## Mg2PCl (R3m), S substituting for Cl, under +1.2% of biaxial strain in the (0001) plane (on the ordered crystal's own axes), 1 in 7
PBE results
unit cell dimension a: 4.302 Å
c-axis length: 19.79 Å
avg. dopant–NN distance (4 neighbors): 2.502 Å
volumetric strain based on volume per atom: 0.555 %

## GaAlO3 (R32), F_O defect (site 1 of 2), 16.7% F
PBEsol results
unit cell dimension a: 5.047 Å
c-axis length: 13.51 Å
avg. dopant–NN distance (4 neighbors): 2.166 Å
volumetric strain based on volume per atom: 8.368 %

## α-quartz GeO2 (P3_121)
PBEsol results
unit cell dimension a: 4.980 Å
c-axis length: 5.717 Å
volumetric mass density: 4.245 g cm⁻³
expt.: a = 4.989, c = 5.653 Å (298 K, diffraction), density 4.23 g/cm³ (hexagonal, 298 K)

## MnFe, (101) film, about 8 Å thick ({111} on the underlying cubic axes)
PBEsol results
remark: doubtful
unit cell dimension a: 2.425 Å
b-axis length: 4.200 Å
average nearest-neighbour interatomic distance: 2.304 Å
vertical height h between the lowest and highest atoms: 5.810 Å